SrRu$_2$S$_4$O$_2$ (#5); HSE06 hybrid DFT; near-Fermi-level density of states (DOS, window half-width ≈ 0.2 eV): 0.150 states/eV per atom
γ-TiAl (P4/mmm); optB88-vdW; atomic volume: 16.3 A^3/atom
TiAl4 (R-3m); MS1; atomic volume: 16.6 A^3/atom
W$_2$VSe$_4$Te$_2$ (#156); r2SCAN meta-GGA (remark: doubtful: it includes the strain energy of another functional's geometry); E$_f$: -0.49 eV per atom
BaBi$_2$S$_3$O$_3$ (#8); r2SCAN meta-GGA (remark: doubtful: the cell and its end members may not have kept one structure); energy of mixing ΔE$_{mix}$ (reference states: BaBi$_2$O$_6$ and BaBi$_2$S$_6$, both in space group P$\bar{3}$1m): -9.699 meV per atom
La2PtCuZn4 (Amm2); vdW-DF-cx (remark: doubtful: it includes the strain energy of another functional's geometry); E$_f$: -0.49 eV per atom
Ir$_4$Ni (#71); MACE-MPA-0 (machine-learned potential); bulk modulus K: 372 GPa
SrCaAuCu (Amm2); DFT-LDA; atomic volume: 24.7 A^3/atom
rock-salt ScSe, under biaxial strain of -1% in the (001) plane; MACE-MPA-0 (machine-learned potential); atomic volume: 20.0 A^3/atom; vs lab value: unstrained ScSe (Fm-3m): volume 20.09 Å³/atom (diffraction)
MgRh$_2$ZnGa$_2$ (#164); r²SCAN+SOC; atomic volume: 14.4 A^3/atom
Hg$_5$SeTe$_4$ (#82); PET-OMAD-S (machine-learned potential); bulk modulus K: 41 GPa
Ta5Ge (Cmmm); DFT (PBEsol); atomic volume: 17.1 A^3/atom
Zn$_3$CdAs$_4$P$_4$ (#1); PET-MAD-S 1.6 (machine-learned potential); bulk modulus K: 48 GPa
Ag$_3$AlB$_8$ (#191); MS-B86bl; near-Fermi-level density of states (DOS, window half-width ≈ 0.4 eV): 0.223 states/eV per atom
Mg$_2$Sc$_6$N (#225); HSE06 hybrid DFT (remark: without LO-TO splitting); maximum zone-center phonon frequency (no LO-TO splitting): 399 cm^-1
Na$_2$MgC$_2$O$_6$ (#166); r2SCAN meta-GGA; calculated E$_g$: 4.18 eV